First-principles data

* CrxFe1−xB4 (x = 0.75) (space group No. 58), statistically disordered mixed crystal: r2SCAN average volume per atom 7.3 Å^3/atom
* W0.949Te0.051S2 (space group R3m), random alloy: r2SCAN+rVV10 (remark: The semilocal gap was 0.05 eV narrower at other k-points than at the end members' valleys, so the gap is too wide by about that) average volume per atom 18.4 Å^3/atom
* cubic Co4N (space group No. 221): r2SCAN average volume per atom 10.2 Å^3/atom
* Fe0.5Al0.5Pt3 (space group Pm-3m), random alloy: r2SCAN average volume per atom 14.7 Å^3/atom
* cubic Ga4As3N (space group No. 215): r2SCAN average volume per atom 19.4 Å^3/atom
* (BixAu1−x)2Se3 (x = 0.861) (space group No. 166), statistically disordered mixed crystal: r2SCAN+rVV10 (remark: Its Au was calculated without spin, though such an ion may have a moment. In our three tests the state with spin was the lower, so these values may be a wrong state's) average volume per atom 28.6 Å^3/atom
* Mo(Se1−xTex)2 (x = 0.3665) (space group No. 194), statistically disordered mixed crystal: r2SCAN+rVV10 average volume per atom 22.7 Å^3/atom
* alpha'-Sr2SiO4 (space group Pnma): r2SCAN average volume per atom 13.9 Å^3/atom
* VxTi1−xO2 (x = 0.1) (space group No. 62), statistically disordered mixed crystal: r2SCAN+U average volume per atom 11.4 Å^3/atom
* Ti0.938V0.062O2 (space group Pbca), random alloy: r2SCAN average volume per atom 10.7 Å^3/atom
* GdAtBr2 (space group C2/m): r2SCAN+rVV10 average volume per atom 39.3 Å^3/atom
* Sr2CrReO6 (space group Fm-3m): r2SCAN average volume per atom 11.9 Å^3/atom
* β-TeO2 (space group Pbca): r2SCAN+rVV10 average volume per atom 15.2 Å^3/atom; vs measured: volume 15.36 Å³/atom (diffraction)
* La3As2 (space group R-3m): r2SCAN+rVV10 average volume per atom 33.0 Å^3/atom
* FexCo1−xSn2 (x = 0.5) (space group No. 140), statistically disordered mixed crystal: r2SCAN average volume per atom 18.8 Å^3/atom
* WxTa1−xS2 (x = 0.25) (space group No. 160), statistically disordered mixed crystal: r2SCAN+rVV10 average volume per atom 19.1 Å^3/atom
* CdGeAsP (space group No. 122), statistically disordered mixed crystal: r2SCAN+rVV10 average volume per atom 23.5 Å^3/atom
* rhombohedral ordered ScSe0.5S0.5 (space group No. 160): r2SCAN average volume per atom 19.0 Å^3/atom
* rhombohedral BaSn2Sb2 (space group No. 166): r2SCAN+rVV10 average volume per atom 39.0 Å^3/atom
* Ni2SiO4 olivine: r2SCAN+U average volume per atom 10.2 Å^3/atom; vs measured: volume 10.11 Å³/atom (diffraction)
* PbxLa1−xSe (x = 0.5) (space group No. 225), statistically disordered mixed crystal: r2SCAN+rVV10 (remark: The cell didn't keep the structure that is given, since its atoms moved up to 1.4 Å from their sites, so its values are those of a distorted form) average volume per atom 30.0 Å^3/atom
* Bi4Ge0.5Sn0.5Te7 (space group No. 164), statistically disordered mixed crystal: r2SCAN+rVV10 average volume per atom 34.0 Å^3/atom
* Cu2HgSiSe0.417S3.583 (space group No. 31), statistically disordered mixed crystal: r2SCAN average volume per atom 19.5 Å^3/atom
* orthorhombic CuTeSe (space group No. 62): r2SCAN+rVV10 average volume per atom 22.0 Å^3/atom
* rhombohedral NaPrSe2 (space group No. 166): r2SCAN+rVV10 average volume per atom 27.3 Å^3/atom
* Mn23C6 (space group Fm-3m): r2SCAN average volume per atom 10.4 Å^3/atom; vs measured: volume 10.25 Å³/atom (298 K, diffraction)
* monoclinic YCrI6 (space group No. 5): r2SCAN+U+rVV10 average volume per atom 38.6 Å^3/atom
* palmierite-type Ba3V2O8: r2SCAN average volume per atom 15.9 Å^3/atom; vs measured: volume 15.79 Å³/atom (diffraction)
* LaxBi1−xVO4 (x = 0.25) (space group No. 141), statistically disordered mixed crystal: r2SCAN average volume per atom 14.6 Å^3/atom
* rhombohedral ZnZrO3 (space group No. 167): r2SCAN average volume per atom 12.0 Å^3/atom
* Ba2Ir0.267Sn0.733O4 (space group No. 139), statistically disordered mixed crystal: r2SCAN average volume per atom 16.2 Å^3/atom
* Heusler ScCu2In (space group No. 225): r2SCAN average volume per atom 16.1 Å^3/atom; vs measured: volume 16.09 Å³/atom (diffraction)